When orthorhombic SrBiO2Br (space group #63) is calculated with vdW-DF3-opt2, the total magnetic moment per atom is 0.00 μB/atom.
When tetragonal CsKCrI4 (space group #118) is calculated with r²SCAN, the formation energy from the elements is -1.20 eV per atom.
When orthorhombic LuBiO3 (space group #33) is calculated with r²SCAN, the average volume per atom is 14.8 Å3/atom.
We ran r²SCAN on orthorhombic AgXeF4 (space group #53) and found that its total magnetic moment per atom is 0.00 μB/atom.
We ran r2SCAN+D4 on orthorhombic BiSb (space group #36) and found that its total magnetic moment per atom is 0.00 μB/atom.
When orthorhombic PON (space group #24) is calculated with r2SCAN+rVV10, the total magnetic moment per atom is 0.00 μB/atom.
We ran r²SCAN on W3MoB4 (space group Amm2) and found that its formation energy from the elements is -0.41 eV per atom.
When triclinic Li3Al2(PO4)3 (space group #1) is calculated with r²SCAN, the high-frequency dielectric constant ε∞ (r2SCAN) is 2.30.
We ran r²SCAN on rhombohedral La6ZnC3 (space group #148) and found that its crystallographic density Dx is 5.61 g/cm3 and its E_coh per atom is 4.96 eV per atom.
When rhombohedral Ba2EuSbO6 (space group #148) is calculated with r²SCAN, the formation energy from the elements is -2.75 eV per atom.
When cubic Ac2NiCoO6 (space group #225) is calculated with r2SCAN+U, the total magnetic moment per atom is 0.30 μB/atom.
When monoclinic Cr2BeP (space group #11) (ISPIN = 1) is calculated with r²SCAN, the average volume per atom is 10.3 Å3/atom.
We ran r²SCAN on tetragonal MgMnAs (space group #129) and found that its site magnetic moment (max.) is 3.52 μ_B, its magnetization is 0.00 T, its magnitude of the spin polarisation P at the Fermi energy is 0.0 % and its energy change from FM to the most stable non-FM ordering is -10.2 meV per magnetic atom.
When trigonal Cs3Co2TaO8 (space group #164) is calculated with r2SCAN+U, the theoretical smallest valence-to-conduction band separation at the same k-point is 1.56 eV.
We ran r²SCAN on trigonal CrVAsO6 (space group #149) and found that its average volume per atom is 9.6 Å3/atom.
We ran r2SCAN+rVV10 on triclinic BaGa2GeTe6 (space group #1) and found that its formation energy from the elements is -0.64 eV per atom.
We ran r²SCAN on cubic KTaO3 (space group #221) and found that its average volume per atom is 12.7 Å3/atom. When it is measured, the volume is 12.69 Å³/atom (298 K, diffraction).
When orthorhombic Na2Si2O5 (space group #37) is calculated with r²SCAN, the high-frequency dielectric constant ε∞ (r2SCAN) is 2.24.
When Hf2Ta3C3F (space group P-3m1) is calculated with r2SCAN+rVV10, the formation energy from the elements is -1.26 eV per atom.
We ran r2SCAN+U on cubic Rb2NaVF6 (space group #225) and found that its average volume per atom is 15.1 Å3/atom. Measurements on it find a volume of 15.18 Å³/atom (diffraction).
When Y2MgBe4S (space group R-3m) is calculated with r²SCAN, the K0 is 85 GPa.
When rhombohedral Ni3UO6 (space group #148) is calculated with r2SCAN+rVV10, the crystallographic density Dx is 7.50 g/cm3 and the E_coh per atom is 5.77 eV per atom.
We ran a learned potential, which relaxed it where DFT didn't on Ca2CuO3 (space group I-4m2) and found that its volume of the structure optimised with an ML potential alone is 14.02 Å3/atom, its formation energy (MLIP relaxation, no DFT) is -2.314 eV per atom and its ΔE_hull from MLFF-only structural relaxation is 141 meV per atom.
When cubic V3NiH8 (space group #221) is calculated with r²SCAN, the crystallographic density Dx is 4.76 g/cm3, the formation energy with respect to competing phases is 34 meV per atom, the E_coh per atom is 3.29 eV per atom and the DOS at EF is 0.23 per eV per atom.
We ran DD-r2SCANH with spin-orbit coupling on monoclinic Mg2NbN3 (space group #12) and found that its theoretical band-gap energy is 1.89 eV.
We ran r2SCAN+rVV10 on tetragonal Na4MoFe2As4 (space group #111) and found that its formation energy from the elements is -0.42 eV per atom.
We ran AFQMC on cohesion (against r2SCAN+rVV10) on CsRb2I2Br (space group I4/mmm) and found that its AFQMC correction to the cohesive energy is -0.02 eV per atom.
When rhombohedral BaThBr6 (space group #148) is calculated with r2SCAN+rVV10, the crystallographic density Dx is 4.58 g/cm3, the formation energy with respect to competing phases is 78 meV per atom and the E_coh per atom is 4.30 eV per atom.
When rhombohedral Tl2CaO2 (space group #166) is calculated with r²SCAN, the total magnetic moment per atom is 0.00 μB/atom.
When monoclinic NiCrO(PO4) (space group #15) is calculated with r2SCAN+U (remark: the magnetic order is undecided), the total magnetic moment per atom is 0.12 μB/atom.
We ran HSE on rhombohedral BiScTe3 (space group #160) and found that its theoretical smallest valence-to-conduction band separation at the same k-point is 1.32 eV.
When RbAuBr3 (space group I4/mmm) is calculated with r2SCAN+rVV10, the average volume per atom is 32.4 Å3/atom. Experimentally, RbAuBr3 (C2/m) has a volume of 33.93 Å³/atom (diffraction).